Simulation summary

- BaCaS4Si [P2_1/m]: r2SCAN hole conductivity effective mass (directional harmonic mean) 0.994 m_0, highest zone-center phonon frequency of the computed cell 562.8 cm⁻¹
- BrCl3K2O2Os [Fmm2]: r²SCAN+D3(BJ)-ATM (remark: doubtful: the cell and its end members may not have kept one structure) ΔH_mix relative to K2OsO2Cl4 (I4/mmm) and K2OsO2Br4 (I4/mmm) 2.885 meV per atom
- In2STe2 [I41md]: MACE-MPA-0+D3(BJ) (machine-learned potential) mean atomic volume 39.1 A^3/atom
- Ga3P2Sb [Cm]: HSE12 calculated band gap Eg 0.89 eV; vs observed: Ga3P2Sb (alloy, F-43m): band gap 1.65 eV (film)
- Nb6VPt [Pm-3]: PBEsol B0 206 GPa
- potassium cadmium thallium chloride KCdTlCl6 [P312]: PBEsol second-order elastic constant C33 13.50 GPa, second-order elastic constant C44 6.32 GPa, Hill-averaged Poisson ratio 0.328, polycrystalline P-wave velocity 2.594 km s⁻¹, shear sound speed (polycrystalline) 1.311 km s⁻¹, Debye temperature (elastic) 141.0 K
- barium ruthenium nitride Ba2RuN2 [I4/mmm]: SCAN mean atomic volume 22.6 A^3/atom
- NaK2AlF6 [Fm-3m]: WC calculated direct gap Eg,dir 7.055 eV
- O4SiZr [I4_1/a], in the unit cell of ZrGeO4: HISS calculated band gap Eg 6.58 eV; vs observed: unstrained O4SiZr (amorphous): band gap 6.0 eV
- Cd5MgSe4Te2 [P3m1]: r2SCAN enthalpy of formation -0.79 eV/atom
- lutetium scandium gallium sulfide LuScGa4S8 [C2/m]: HSE06 calculated band gap Eg 0.00 eV
- Ir2RhCu [Pmm2]: PET-OMat-S (machine-learned potential) B0 258 GPa